First-principles data

Q: What does rVV10 give for C$_6$H$_9$N$_3$Se$_2$ (P2$_1$)?
A: The theoretical band gap is 1.07 eV.

Q: What does HSE12s give for CdSc2CSn (P4/mmm)?
A: The theoretical band gap is 0.00 eV.

Q: What does vdW-DF2 give for scheelite-type SrMoO4 (I41/a) (at 8 GPa)?
A: The theoretical band gap is 3.48 eV.

Q: What does vdW-DF3-opt1 give for HfZrSe$_2$Te$_2$ (P2/m) (+3% [100] uniaxial strain, lateral dimensions fixed)?
A: The theoretical band gap is 0.00 eV.

Q: What does HSE06 give for LuFeNO (P4/mmm) (spins parallel) (remark: doubtful)?
A: The theoretical band gap is 0.63 eV.

Task: estimate the HSE06@PBE result for TeBr (C2/m) (under +1.12% shear between [010] and [100]).
Answer: theoretical band gap 1.40 eV

Q: What does LDA give for ThCr2Si2-type Ru$_2$BaAs$_2$ (I4/mmm) (cell parameters taken from BaMn$_2$As$_2$)?
A: The theoretical band gap is 0.00 eV.
Experimentally, unstrained Ru2BaAs2 (I4/mmm) has a band gap of 0 eV (metallic, no gap).

Q: What does LDA give for SnGeSSe (Pm) (under +0.75% shear between [100] and [001])?
A: The theoretical band gap is 0.17 eV.